Relaxed structures from a DFT study of interstitial Ti in Si3N4 (P31c)

They can include metastable forms and reference structures, such as a clean host or a free molecule. Learned potentials proposed many of the starting structures, and made any amorphous part.

A periodic cell (N48Si36Ti, charge -2), relaxed in r2SCAN with forces of up to 0.15 eV/Å left:
85
Lattice="3.8763 -6.7139 5.6197 -7.7525 0 5.6197 -3.8763 -6.7139 -5.6197" pbc="T T T"
N -3.827 -6.738 -3.988
N -3.375 -8.89 -2.6
N -6.303 -6.682 -2.598
N -2.631 -4.612 -2.6
N -8.775 -6.41 -1.293
N -1.03 -6.394 -1.277
N -5.576 -4.378 -1.277
N -1.196 -2.599 -1.307
N -1.755 -11.135 -1.21
Si -5.521 -6.105 -1.163
Si -2.575 -5.59 -1.165
N -5.198 -9.341 -1.093
N -3.912 -6.671 -1.088
Si -3.761 -8.404 -1.045
Si -1.372 -9.987 -0.018
Si -7.979 -7.252 0.029
Si -0.207 -7.266 -0.017
Si -5.207 -3.264 -0.002
Si -2.299 -2.878 0.012
Si -6.289 -9.72 0.183
N -2.631 -8.792 0.212
N -6.339 -6.705 0.224
N -2.657 -4.563 0.2
N -1.13 -10.778 1.539
N -0.991 -7.032 1.518
N -5.012 -4.076 1.535
N -1.745 -2.309 1.537
Si 0.324 -11.773 1.628
N -5.5 -8.988 1.609
Si -2.539 -7.807 1.643
Si -5.49 -7.257 1.638
N -8.779 -6.983 1.551
Si -1.575 -0.592 1.635
Si -10.239 -8.077 1.738
N -3.849 -6.67 1.661
Si -3.498 -4.965 1.663
Ti -7.873 -9.143 2.247
N -3.861 -11.196 2.503
N 0.091 -4.478 2.508
N -7.752 -4.439 2.488
Si -4.068 -12.892 2.799
Si -2.287 -10.523 2.802
Si -5.195 -10.153 2.846
Si -7.986 -6.113 2.809
Si -0.16 -6.134 2.784
Si -6.17 -3.801 2.806
Si 1.703 -3.609 2.829
Si -9.13 -3.431 2.804
Si -1.146 -3.31 2.875
N -6.53 -11.268 3.04
N -2.657 -8.839 3.02
N -6.352 -6.701 3.031
N 1.448 -6.741 3.027
N -2.529 -4.575 3.004
N -6.538 -2.122 3.015
N -0.99 -6.464 4.294
N -5.573 -4.393 4.319
N -4.994 -9.355 4.38
N -3.859 -6.712 4.42
Si -5.485 -6.118 4.447
Si 2.233 -6.121 4.44
Si -2.496 -5.609 4.376
Si -7.476 -1.685 4.42
Si -6.442 -12.308 4.451
Si -3.542 -8.406 4.451
N -7.745 -8.96 5.233
N 0.006 -8.957 5.284
N -3.952 -2.254 5.47
Si -6.171 -9.61 5.625
Si -0.192 -7.272 5.598
Si -5.343 -3.296 5.689
N -6.523 -11.295 5.838
N -2.609 -8.824 5.83
N -6.308 -6.767 5.809
N 1.444 -6.755 5.835
N -2.551 -4.716 5.807
N -6.626 -2.152 5.798
N -5.11 -4.365 7.026
N -5.577 -9.022 7.147
N -0.992 -7.036 7.144
Si -3.529 -4.989 7.185
Si -2.535 -7.831 7.251
Si -5.471 -7.273 7.256
N -3.834 -6.731 7.256
N -3.883 -6.698 10.048

A periodic cell (N48Si36Ti, charge -4), relaxed in HSE06 with forces of up to 0.23 eV/Å left:
85
Lattice="3.8763 -6.7139 5.6197 -7.7525 0 5.6197 -3.8763 -6.7139 -5.6197" pbc="T T T"
N -3.867 -6.733 -3.926
N -2.695 -8.813 -2.697
N -6.275 -6.675 -2.599
N -2.704 -4.591 -2.445
N -2.172 -10.976 -1.303
N -4.979 -9.36 -1.287
N -8.624 -6.515 -1.272
N -1.116 -2.719 -1.252
Si -3.473 -8.448 -1.183
N -0.997 -6.455 -1.239
Si -5.46 -6.153 -1.173
N -5.596 -4.415 -1.191
N -3.843 -6.744 -1.119
Si -2.541 -5.605 -1.124
N -0.31 -11.605 -0.206
Si -7.886 -7.414 -0.06
Si -1.235 -10.137 0.003
Si -6.089 -9.65 0.01
Si -0.159 -7.362 0.029
Si -5.213 -3.261 0.018
Si -2.278 -2.914 0.001
N -2.527 -8.795 0.197
N -6.27 -6.807 0.22
N -2.643 -4.598 0.286
Ti -8.726 -5.075 0.408
Si 0.45 -11.702 1.436
N -5.513 -9.058 1.537
N -8.661 -7.116 1.533
N -5.035 -4.123 1.538
N -1.717 -2.294 1.533
Si -2.488 -7.864 1.63
Si -10.304 -7.773 1.555
N -0.969 -7.037 1.554
Si -1.591 -0.549 1.629
N -1.105 -10.662 1.714
Si -5.451 -7.337 1.661
N -3.832 -6.731 1.678
Si -3.55 -5.031 1.673
N -0.076 -4.461 2.312
N -7.8 -4.527 2.459
N -3.86 -11.166 2.597
Si 1.471 -3.795 2.741
Si -4.057 -12.871 2.847
Si -0.159 -6.127 2.795
Si -6.207 -3.863 2.785
Si -9.219 -3.47 2.8
Si -1.352 -3.423 2.78
Si -2.267 -10.502 2.873
Si -5.237 -10.154 2.902
Si -7.959 -6.229 2.86
N -6.525 -11.296 2.998
N -6.292 -6.677 3.021
N -6.516 -2.192 2.969
N -2.63 -8.807 3.057
N 1.472 -6.562 3.054
N -2.64 -4.566 3.055
N -5.048 -9.093 4.263
N -0.985 -6.379 4.332
N -5.597 -4.417 4.325
Si -3.545 -8.348 4.432
Si -7.434 -1.73 4.382
N -3.835 -6.65 4.457
Si -5.487 -6.152 4.473
Si -2.511 -5.572 4.456
Si -6.64 -12.165 4.609
Si 2.378 -5.913 4.569
N -7.644 -9.013 5.343
N 0.022 -8.956 5.322
N -3.802 -2.359 5.287
Si -0.164 -7.244 5.618
Si -5.219 -3.299 5.601
Si -6.014 -9.736 5.692
N -2.589 -8.782 5.818
N 1.449 -6.718 5.843
N -2.596 -4.598 5.85
N -6.446 -2.098 5.769
N -6.302 -6.711 5.86
N -5.051 -4.105 7.125
N -0.984 -7.011 7.157
N -3.833 -6.682 7.198
N -5.526 -8.917 7.26
Si -2.535 -7.811 7.261
Si -5.475 -7.226 7.328
Si -3.543 -4.995 7.256
N -3.878 -6.838 9.854

A periodic cell (N48Si36Ti, charge +1, net moment 3 μB), relaxed in DD-RSH-CAM with forces of up to 0.16 eV/Å left:
85
Lattice="3.8763 -6.7139 5.6197 -7.7525 0 5.6197 -3.8763 -6.7139 -5.6197" pbc="T T T"
N -3.875 -6.719 -3.98
N -2.636 -8.857 -2.587
N -6.327 -6.685 -2.6
N -2.613 -4.618 -2.605
N -1.704 -11.126 -1.266
N -5.03 -9.339 -1.276
N -8.785 -6.403 -1.278
N -1.032 -6.396 -1.265
N -5.558 -4.4 -1.276
N -1.17 -2.615 -1.276
Si -3.563 -8.416 -1.168
N -3.873 -6.718 -1.17
Si -5.5 -6.133 -1.179
Si -2.568 -5.585 -1.165
Si -1.36 -9.995 0.008
Si -6.19 -9.609 -0.017
Si -7.971 -7.272 -0.016
Si -0.227 -7.259 0.009
Si -5.222 -3.277 0.007
Si -2.309 -2.886 0.007
N -2.623 -8.822 0.213
N -6.331 -6.747 0.199
N -2.69 -4.571 0.213
N -1.154 -10.8 1.534
N -1.025 -7.035 1.536
N -5.046 -4.106 1.536
N -1.68 -2.319 1.537
Si 0.31 -11.73 1.643
N -5.624 -9.031 1.557
Si -10.33 -7.85 1.623
Si -2.562 -7.839 1.643
Si -5.51 -7.276 1.624
N -8.752 -7.073 1.559
N -3.882 -6.718 1.64
Si -3.569 -5.013 1.64
Si -1.631 -0.586 1.639
N -3.864 -11.2 2.503
N -7.755 -4.461 2.503
N -0.016 -4.488 2.503
Ti -7.749 -8.955 2.679
Si -4.093 -12.883 2.811
Si -2.297 -10.544 2.817
Si -5.186 -10.167 2.824
Si -0.231 -6.172 2.818
Si -7.988 -6.123 2.824
Si 1.539 -3.857 2.823
Si -6.183 -3.82 2.81
Si -9.108 -3.434 2.818
Si -1.357 -3.446 2.812
N -6.521 -11.282 3.033
N -2.695 -8.863 3.015
N -6.356 -6.722 3.034
N 1.423 -6.669 3.015
N -2.626 -4.612 3.02
N -6.559 -2.139 3.019
N -1.034 -6.42 4.344
N -5.574 -4.406 4.343
N -5.023 -9.342 4.354
N -3.884 -6.719 4.449
Si -2.563 -5.603 4.441
Si -7.451 -1.698 4.44
Si -6.441 -12.306 4.454
Si -3.554 -8.415 4.454
Si -5.509 -6.138 4.454
Si 2.239 -6.148 4.455
N -7.755 -8.955 5.247
N -0.002 -8.954 5.332
N -3.878 -2.241 5.27
Si -6.174 -9.608 5.628
Si -0.229 -7.273 5.626
Si -5.229 -3.268 5.604
N -6.56 -11.288 5.834
N -2.615 -8.82 5.832
N -6.332 -6.751 5.833
N 1.42 -6.76 5.833
N -2.68 -4.578 5.82
N -6.504 -2.11 5.817
N -5.58 -9.028 7.156
N -1.033 -7.011 7.157
Si -3.548 -5.025 7.244
N -5.009 -4.045 7.179
Si -2.558 -7.837 7.258
Si -5.509 -7.295 7.262
N -3.878 -6.714 7.26
N -3.879 -6.71 10.069

A periodic cell (N48Si36Ti), relaxed in DD-RSH-CAM with forces of up to 0.11 eV/Å left:
85
Lattice="3.8763 -6.7139 5.6197 -7.7525 0 5.6197 -3.8763 -6.7139 -5.6197" pbc="T T T"
N -3.868 -6.733 -3.98
N -2.623 -8.863 -2.579
N -6.318 -6.688 -2.604
N -2.622 -4.614 -2.604
N -1.718 -11.138 -1.251
N -5.045 -9.336 -1.268
N -8.777 -6.418 -1.27
N -5.542 -4.388 -1.283
N -1.188 -2.607 -1.285
Si -3.565 -8.421 -1.166
N -3.868 -6.72 -1.175
N -1.035 -6.377 -1.248
Si -5.488 -6.122 -1.192
Si -2.57 -5.583 -1.165
Si -1.352 -9.994 -0.003
Si -6.176 -9.647 0.041
Si -0.226 -7.267 -0.003
Si -7.945 -7.24 0.041
Si -5.221 -3.273 0.01
Si -2.312 -2.886 0.01
N -2.618 -8.823 0.212
N -6.31 -6.71 0.187
N -2.7 -4.569 0.213
N -1.15 -10.799 1.531
N -5.516 -9.043 1.547
N -8.796 -6.968 1.547
N -1.026 -7.041 1.531
N -5.052 -4.096 1.541
N -1.684 -2.329 1.542
Si 0.314 -11.745 1.637
Si -10.288 -7.875 1.62
Si -2.576 -7.834 1.639
Si -5.55 -7.298 1.622
N -3.897 -6.717 1.639
Si -3.583 -5.021 1.639
Si -1.618 -0.594 1.638
Ti -7.758 -8.957 2.323
N -3.862 -11.202 2.527
N -7.755 -4.458 2.529
N -0.018 -4.489 2.529
Si -4.086 -12.884 2.823
Si -2.295 -10.538 2.813
Si -5.191 -10.157 2.838
Si -0.228 -6.178 2.813
Si -7.996 -6.13 2.839
Si 1.55 -3.859 2.837
Si -6.185 -3.813 2.824
Si -1.362 -3.453 2.825
Si -9.116 -3.435 2.812
N -6.522 -11.269 3.041
N -2.686 -8.858 3.017
N -6.367 -6.727 3.039
N 1.424 -6.677 3.016
N -2.634 -4.617 3.015
N -6.563 -2.13 3.014
N -1.03 -6.442 4.336
N -5.007 -9.35 4.371
N -3.886 -6.723 4.443
Si -2.559 -5.62 4.426
N -5.565 -4.394 4.352
Si -7.466 -1.692 4.426
Si -6.434 -12.308 4.453
Si -3.553 -8.415 4.454
Si -5.511 -6.134 4.452
Si 2.239 -6.15 4.455
N -7.755 -8.955 5.223
N -0.002 -8.955 5.336
N -3.879 -2.24 5.469
Si -6.18 -9.604 5.619
Si -0.225 -7.276 5.63
Si -5.269 -3.26 5.662
N -6.561 -11.286 5.83
N -2.609 -8.81 5.831
N -6.333 -6.752 5.83
N 1.425 -6.77 5.833
N -2.655 -4.615 5.805
N -6.547 -2.111 5.804
N -5.586 -9.023 7.153
N -1.023 -7.012 7.161
Si -3.546 -4.975 7.239
N -5.078 -4.138 7.165
Si -2.559 -7.821 7.257
Si -5.497 -7.283 7.256
N -3.869 -6.698 7.258
N -3.881 -6.705 10.063

A periodic cell (N48Si36Ti, charge -1, net moment 1 μB), relaxed in DD-RSH-CAM with forces of up to 0.11 eV/Å left:
85
Lattice="3.8763 -6.7139 5.6197 -7.7525 0 5.6197 -3.8763 -6.7139 -5.6197" pbc="T T T"
N -3.83 -6.734 -4.003
N -3.353 -8.875 -2.62
N -6.306 -6.679 -2.603
N -2.613 -4.624 -2.615
N -8.78 -6.421 -1.284
N -1.037 -6.397 -1.272
N -5.572 -4.383 -1.279
N -1.192 -2.604 -1.304
N -1.74 -11.135 -1.217
N -5.159 -9.328 -1.152
Si -5.52 -6.108 -1.169
Si -2.578 -5.582 -1.168
Si -3.727 -8.384 -1.074
N -3.911 -6.667 -1.097
Si -1.367 -9.991 -0.016
Si -0.217 -7.265 -0.008
Si -7.986 -7.238 0.041
Si -5.202 -3.279 0.002
Si -2.306 -2.871 0.008
Si -6.231 -9.659 0.076
N -2.624 -8.788 0.2
N -6.338 -6.727 0.215
N -2.678 -4.556 0.197
N -1.134 -10.781 1.537
N -1.001 -7.024 1.527
N -5.015 -4.092 1.541
N -1.723 -2.305 1.522
Si 0.324 -11.769 1.618
N -5.595 -9.024 1.6
Si -2.542 -7.814 1.639
Si -5.503 -7.261 1.638
N -8.774 -6.976 1.567
Si -1.577 -0.587 1.628
Si -10.258 -8.052 1.719
N -3.867 -6.692 1.664
Si -3.503 -4.978 1.664
Ti -7.898 -9.035 2.338
N -3.86 -11.206 2.517
N 0.109 -4.468 2.51
N -7.744 -4.438 2.517
Si -4.073 -12.899 2.806
Si -2.287 -10.533 2.803
Si -5.186 -10.172 2.839
Si -7.992 -6.095 2.824
Si -0.172 -6.118 2.795
Si -6.162 -3.814 2.818
Si 1.705 -3.595 2.843
Si -9.122 -3.435 2.808
Si -1.133 -3.316 2.836
N -6.523 -11.292 3.006
N -2.686 -8.852 3.006
N -6.358 -6.702 3.033
N 1.438 -6.728 3.024
N -2.515 -4.58 2.999
N -6.538 -2.141 3.018
N -0.996 -6.423 4.322
N -5.554 -4.403 4.331
Si -6.45 -12.314 4.442
N -5.01 -9.343 4.359
Si -3.542 -8.405 4.448
N -3.852 -6.703 4.44
Si 2.231 -6.126 4.441
Si -2.506 -5.577 4.401
Si -7.468 -1.696 4.422
Si -5.486 -6.13 4.455
N -7.752 -8.953 5.232
N -0.002 -8.953 5.305
N -3.926 -2.25 5.538
Si -6.181 -9.607 5.614
Si -0.2 -7.269 5.608
Si -5.305 -3.307 5.689
N -6.545 -11.288 5.813
N -2.601 -8.835 5.82
N -6.314 -6.777 5.814
N 1.438 -6.765 5.83
N -2.617 -4.633 5.835
N -6.577 -2.146 5.788
N -5.588 -9.04 7.142
N -1.012 -7.029 7.148
N -5.013 -4.302 7.07
Si -3.538 -5.112 7.205
Si -2.529 -7.871 7.251
Si -5.501 -7.304 7.261
N -3.849 -6.79 7.251
N -3.884 -6.708 10.038

A periodic cell (N48Si36Ti, charge -2), relaxed in DD-RSH-CAM with forces of up to 0.24 eV/Å left:
85
Lattice="3.8763 -6.7139 5.6197 -7.7525 0 5.6197 -3.8763 -6.7139 -5.6197" pbc="T T T"
N -3.95 -6.836 -3.973
Si -3.292 -5.228 -4.023
N -2.586 -8.87 -2.574
N -6.34 -6.722 -2.586
N -2.701 -4.513 -2.531
N -1.693 -11.141 -1.26
N -5 -9.347 -1.28
N -5.545 -4.407 -1.285
N -1.206 -2.601 -1.289
Si -3.511 -8.418 -1.173
N -3.852 -6.726 -1.176
N -8.772 -6.433 -1.206
N -1.039 -6.334 -1.23
Si -5.484 -6.147 -1.195
Si -2.564 -5.565 -1.172
Si -1.279 -10.032 0.029
Si -6.162 -9.613 -0.011
Si -0.232 -7.213 -0.02
Si -5.229 -3.308 0.012
Si -2.333 -2.899 -0.001
N -2.59 -8.851 0.218
N -6.289 -6.688 0.189
N -2.712 -4.572 0.228
Si -8.001 -7.224 0.325
N -1.077 -10.851 1.528
N -1.008 -7.04 1.544
N -9.441 -6.257 1.465
N -1.741 -2.356 1.543
N -5.574 -9.041 1.554
Si -2.554 -7.852 1.63
Si -10.188 -7.838 1.588
Si -5.553 -7.256 1.632
N -3.868 -6.733 1.643
Si -3.577 -5.032 1.648
N -5.052 -4.113 1.556
Si -1.659 -0.616 1.649
Ti -7.782 -8.771 2.335
N -3.83 -11.23 2.526
N -7.765 -4.531 2.548
N 0.001 -4.49 2.517
Si -8.099 -6.329 2.695
Si -2.228 -10.573 2.775
Si -5.15 -10.186 2.811
Si -0.214 -6.179 2.819
Si -6.222 -3.878 2.836
Si 1.565 -3.846 2.846
Si -9.109 -3.479 2.822
Si -1.353 -3.456 2.811
Si -4.098 -12.917 2.888
N -6.467 -11.319 2.994
N -2.669 -8.881 3.005
N 1.433 -6.685 3.024
N -2.614 -4.631 3.025
N -6.594 -2.172 3.003
N -6.273 -6.7 3.076
N -5.014 -9.338 4.332
N -1.018 -6.428 4.349
Si -6.412 -12.321 4.447
Si -3.54 -8.428 4.435
Si -2.546 -5.611 4.448
N -5.53 -4.393 4.368
Si -7.473 -1.714 4.432
N -3.846 -6.728 4.479
Si 2.252 -6.154 4.469
Si -5.482 -6.129 4.464
N -7.757 -8.894 5.193
N -0.026 -8.963 5.339
N -3.837 -2.238 5.388
Si -6.201 -9.573 5.585
Si -0.237 -7.285 5.644
Si -5.233 -3.219 5.635
N -6.692 -11.196 5.692
N -2.616 -8.836 5.826
N 1.403 -6.782 5.827
N -6.319 -6.734 5.848
N -2.647 -4.593 5.823
N -6.572 -2.157 5.789
N -5.576 -9.044 7.135
N -1.036 -7.032 7.182
Si -3.534 -5.025 7.242
N -5.003 -4.058 7.194
Si -2.564 -7.861 7.262
Si -5.506 -7.312 7.262
N -3.874 -6.722 7.259
N -3.873 -6.718 10.052

A periodic cell (N48Si36Ti, charge -3, net moment 1 μB), relaxed in DD-RSH-CAM:
85
Lattice="3.8763 -6.7139 5.6197 -7.7525 0 5.6197 -3.8763 -6.7139 -5.6197" pbc="T T T"
N -3.846 -6.727 -3.951
N -2.691 -8.822 -2.687
N -6.254 -6.669 -2.609
N -2.674 -4.602 -2.483
N -2.156 -10.986 -1.308
N -4.986 -9.359 -1.28
N -8.582 -6.491 -1.261
N -1.11 -2.712 -1.252
Si -3.481 -8.447 -1.178
N -0.991 -6.437 -1.25
Si -5.456 -6.152 -1.175
N -5.601 -4.412 -1.184
N -3.84 -6.74 -1.131
Si -2.543 -5.601 -1.14
N -0.308 -11.597 -0.196
Si -7.88 -7.407 -0.052
Si -1.264 -10.14 0.005
Si -6.093 -9.653 0.019
Si -0.176 -7.334 0.033
Si -5.193 -3.26 0.024
Si -2.272 -2.909 0.009
N -2.538 -8.796 0.2
N -6.271 -6.797 0.223
Ti -8.715 -4.996 0.338
N -2.654 -4.592 0.264
Si 0.415 -11.689 1.452
N -8.706 -7.031 1.499
N -5.026 -4.12 1.541
N -1.699 -2.298 1.537
N -5.512 -9.053 1.55
Si -2.497 -7.863 1.632
Si -10.307 -7.794 1.57
N -0.978 -7.034 1.557
Si -1.574 -0.553 1.624
N -1.118 -10.661 1.715
Si -5.449 -7.328 1.655
N -3.835 -6.728 1.671
Si -3.544 -5.031 1.664
N -0.076 -4.469 2.337
N -7.787 -4.515 2.431
N -3.857 -11.18 2.596
Si 1.468 -3.805 2.742
Si -4.037 -12.883 2.845
Si -0.16 -6.135 2.805
Si -6.192 -3.852 2.785
Si -9.196 -3.462 2.814
Si -1.354 -3.432 2.789
Si -2.276 -10.504 2.881
Si -5.224 -10.169 2.886
Si -7.955 -6.214 2.851
N -6.526 -11.29 2.983
N -6.296 -6.688 3.022
N 1.476 -6.578 3.048
N -2.636 -4.583 3.048
N -6.516 -2.186 2.976
N -2.654 -8.816 3.054
N -4.993 -9.238 4.349
N -0.986 -6.391 4.338
N -5.597 -4.417 4.325
Si -2.516 -5.586 4.45
Si -7.424 -1.726 4.388
Si -3.534 -8.368 4.45
N -3.847 -6.673 4.454
Si -5.491 -6.151 4.472
Si -6.673 -12.134 4.573
Si 2.378 -5.917 4.572
N -7.693 -8.991 5.342
N 0.033 -8.953 5.334
N -3.808 -2.352 5.328
Si -0.156 -7.245 5.623
Si -5.222 -3.303 5.609
Si -6.122 -9.686 5.707
N -2.582 -8.795 5.832
N 1.46 -6.728 5.84
N -2.616 -4.6 5.837
N -6.443 -2.098 5.775
N -6.302 -6.732 5.851
N -5.058 -4.118 7.125
N -5.515 -8.939 7.238
N -0.976 -7.015 7.162
N -3.833 -6.692 7.2
Si -3.55 -5.003 7.246
Si -2.526 -7.811 7.266
Si -5.473 -7.233 7.321
N -3.862 -6.829 9.87

A periodic cell (N48Si36Ti, charge -4), relaxed in DD-RSH-CAM with forces of up to 0.15 eV/Å left:
85
Lattice="3.8763 -6.7139 5.6197 -7.7525 0 5.6197 -3.8763 -6.7139 -5.6197" pbc="T T T"
N -3.858 -6.729 -3.933
N -2.71 -8.818 -2.695
N -6.26 -6.662 -2.618
N -2.688 -4.605 -2.446
N -2.139 -10.977 -1.31
N -4.991 -9.356 -1.278
N -8.613 -6.515 -1.324
Si -3.482 -8.446 -1.179
N -0.993 -6.449 -1.228
Si -5.469 -6.151 -1.178
N -5.612 -4.41 -1.189
N -1.108 -2.728 -1.246
N -3.851 -6.742 -1.118
Si -2.543 -5.609 -1.121
N -0.29 -11.606 -0.203
Si -7.933 -7.38 -0.058
Si -1.228 -10.144 0.003
Si -6.108 -9.638 0.02
Si -0.159 -7.357 0.038
Si -5.206 -3.259 0.021
Si -2.273 -2.918 0.006
N -2.525 -8.79 0.192
N -6.297 -6.786 0.218
N -2.653 -4.598 0.282
Ti -8.694 -5.037 0.355
Si 0.446 -11.7 1.438
N -5.031 -4.117 1.54
N -1.711 -2.296 1.536
N -5.525 -9.05 1.55
Si -2.496 -7.861 1.626
Si -10.304 -7.773 1.562
N -8.682 -7.088 1.557
N -0.974 -7.034 1.557
Si -1.578 -0.549 1.621
N -1.116 -10.668 1.71
Si -5.467 -7.326 1.653
N -3.843 -6.729 1.67
Si -3.553 -5.031 1.67
N -0.078 -4.46 2.341
N -7.786 -4.522 2.475
N -3.859 -11.17 2.579
Si 1.47 -3.796 2.744
Si -4.042 -12.873 2.813
Si -0.159 -6.128 2.799
Si -6.2 -3.852 2.789
Si -9.208 -3.479 2.808
Si -1.357 -3.424 2.79
Si -2.276 -10.501 2.868
Si -5.24 -10.177 2.904
Si -7.961 -6.219 2.867
N -6.529 -11.306 2.98
N -2.644 -8.81 3.048
N -6.29 -6.678 3.027
N 1.473 -6.558 3.046
N -2.639 -4.577 3.049
N -6.515 -2.184 2.967
N -4.996 -9.206 4.325
N -0.985 -6.383 4.331
N -5.589 -4.411 4.328
Si -3.536 -8.362 4.439
N -3.841 -6.665 4.449
Si -7.432 -1.73 4.379
Si -5.488 -6.147 4.474
Si -2.516 -5.579 4.451
Si -6.619 -12.178 4.605
Si 2.397 -5.911 4.57
N 0.031 -8.96 5.328
N -3.816 -2.333 5.322
N -7.648 -9.009 5.364
Si -0.155 -7.249 5.607
Si -5.219 -3.291 5.607
Si -6.045 -9.744 5.733
N -2.577 -8.778 5.819
N 1.46 -6.728 5.831
N -2.626 -4.589 5.832
N -6.438 -2.083 5.766
N -6.297 -6.722 5.856
N -0.978 -7.01 7.134
N -5.061 -4.107 7.123
N -3.835 -6.687 7.19
Si -3.552 -4.998 7.247
N -5.529 -8.923 7.275
Si -2.529 -7.805 7.258
Si -5.475 -7.233 7.328
N -3.876 -6.841 9.851

A periodic cell (N48Si36Ti, charge -4, net moment 2 μB), relaxed in DD-RSH-CAM with forces of up to 0.27 eV/Å left:
85
Lattice="3.8763 -6.7139 5.6197 -7.7525 0 5.6197 -3.8763 -6.7139 -5.6197" pbc="T T T"
N -3.866 -6.739 -3.937
N -2.699 -8.818 -2.701
N -6.257 -6.661 -2.613
N -2.695 -4.587 -2.44
N -2.172 -10.975 -1.313
N -4.98 -9.359 -1.287
N -1.119 -2.715 -1.251
Si -3.473 -8.446 -1.188
N -8.563 -6.52 -1.247
N -0.985 -6.448 -1.244
Si -5.448 -6.156 -1.178
N -5.593 -4.416 -1.184
N -3.83 -6.742 -1.128
Si -2.535 -5.603 -1.127
N -0.338 -11.603 -0.202
Si -1.251 -10.136 0.005
Si -6.086 -9.648 0.017
Si -7.849 -7.412 -0.041
Si -0.159 -7.355 0.03
Si -5.21 -3.26 0.022
Si -2.281 -2.916 0.003
N -2.527 -8.79 0.192
N -6.228 -6.837 0.213
N -2.649 -4.598 0.283
Ti -8.776 -5.1 0.433
Si 0.422 -11.704 1.437
N -5.505 -9.064 1.546
N -8.658 -7.116 1.535
N -5.035 -4.119 1.541
N -1.717 -2.298 1.533
Si -2.484 -7.864 1.629
Si -10.301 -7.777 1.552
N -0.968 -7.034 1.552
Si -1.586 -0.555 1.624
N -1.127 -10.665 1.714
Si -5.435 -7.344 1.664
N -3.823 -6.731 1.68
Si -3.55 -5.03 1.672
N -0.079 -4.463 2.323
N -7.801 -4.525 2.462
N -3.867 -11.171 2.627
Si 1.467 -3.796 2.735
Si -0.16 -6.128 2.796
Si -6.208 -3.86 2.785
Si -9.217 -3.467 2.807
Si -1.354 -3.425 2.783
Si -4.045 -12.878 2.867
Si -2.276 -10.505 2.883
Si -5.238 -10.156 2.911
Si -7.946 -6.228 2.856
N -6.537 -11.289 2.984
N -6.281 -6.662 3.011
N 1.469 -6.568 3.04
N -6.528 -2.19 2.967
N -2.633 -8.811 3.053
N -2.636 -4.573 3.052
N -5.046 -9.075 4.258
N -0.981 -6.384 4.335
N -5.598 -4.413 4.324
Si -3.541 -8.341 4.426
Si -7.438 -1.724 4.38
N -3.83 -6.644 4.458
Si -5.482 -6.151 4.47
Si -2.504 -5.572 4.454
Si -6.691 -12.141 4.59
Si 2.363 -5.914 4.564
N 0.023 -8.957 5.338
N -3.8 -2.361 5.316
N -7.662 -9.008 5.354
Si -0.166 -7.248 5.626
Si -5.222 -3.294 5.602
Si -6.033 -9.713 5.67
N -2.59 -8.782 5.816
N 1.448 -6.728 5.838
N -2.597 -4.596 5.843
N -6.446 -2.094 5.763
N -6.297 -6.722 5.852
N -5.059 -4.111 7.118
N -5.513 -8.93 7.245
N -0.981 -7.01 7.166
N -3.835 -6.683 7.194
Si -3.548 -4.996 7.243
Si -2.535 -7.809 7.26
Si -5.473 -7.236 7.321
N -3.892 -6.835 9.853

A periodic cell (N48Si36Ti, charge +1, net moment 1 μB), relaxed in DD-RSH-CAM with forces of up to 0.10 eV/Å left:
85
Lattice="3.8763 -6.7139 5.6197 -7.7525 0 5.6197 -3.8763 -6.7139 -5.6197" pbc="T T T"
N -3.888 -6.71 -3.983
N -2.627 -8.86 -2.592
N -6.326 -6.701 -2.594
N -2.618 -4.612 -2.602
N -1.713 -11.13 -1.261
N -5.042 -9.334 -1.27
N -8.785 -6.415 -1.273
N -5.548 -4.396 -1.281
N -1.174 -2.611 -1.28
Si -3.562 -8.414 -1.169
N -3.874 -6.717 -1.173
N -1.04 -6.377 -1.248
Si -5.498 -6.13 -1.182
Si -2.575 -5.578 -1.161
Si -1.354 -9.989 -0.009
Si -6.163 -9.638 0.028
Si -0.229 -7.266 -0.004
Si -7.966 -7.244 0.018
Si -5.221 -3.275 0.007
Si -2.31 -2.882 0.007
N -2.619 -8.82 0.206
N -6.323 -6.731 0.202
N -2.695 -4.564 0.216
N -1.143 -10.783 1.527
N -1.018 -7.049 1.532
N -5.054 -4.103 1.537
N -1.679 -2.321 1.539
Si 0.313 -11.722 1.64
N -5.546 -9.036 1.562
Si -10.353 -7.842 1.625
Si -2.564 -7.837 1.637
Si -5.509 -7.28 1.624
N -8.785 -7.043 1.566
N -3.879 -6.71 1.639
Si -3.575 -5.009 1.639
Si -1.638 -0.588 1.638
N -3.844 -11.216 2.511
Ti -7.709 -8.95 2.45
N -7.76 -4.469 2.512
N -0.027 -4.489 2.516
Si -4.087 -12.894 2.818
Si -2.284 -10.539 2.812
Si -5.152 -10.178 2.829
Si -0.229 -6.18 2.813
Si -8.006 -6.132 2.844
Si 1.532 -3.865 2.832
Si -6.193 -3.816 2.808
Si -9.112 -3.432 2.813
Si -1.367 -3.448 2.819
N -6.517 -11.257 3.037
N -2.696 -8.864 3.011
N -6.375 -6.748 3.031
N 1.425 -6.67 3.015
N -2.64 -4.606 3.024
N -6.559 -2.134 3.018
N -1.036 -6.434 4.335
N -5.573 -4.409 4.338
N -5.015 -9.346 4.352
N -3.889 -6.722 4.442
Si -5.515 -6.151 4.449
Si -2.563 -5.614 4.432
Si -7.454 -1.696 4.436
Si -6.441 -12.301 4.452
Si -3.552 -8.416 4.453
Si 2.238 -6.147 4.455
N -7.752 -8.954 5.195
N -0.002 -8.953 5.333
N -3.878 -2.245 5.479
Si -6.176 -9.604 5.614
Si -0.232 -7.274 5.626
Si -5.259 -3.291 5.624
N -6.556 -11.285 5.832
N -2.614 -8.816 5.831
N -6.335 -6.754 5.829
N 1.417 -6.759 5.832
N -2.663 -4.6 5.813
N -6.514 -2.111 5.82
N -5.588 -9.025 7.148
N -1.03 -7.012 7.16
Si -3.541 -4.997 7.243
N -5.043 -4.081 7.184
Si -2.56 -7.828 7.256
Si -5.504 -7.288 7.258
N -3.874 -6.701 7.263
N -3.878 -6.708 10.068
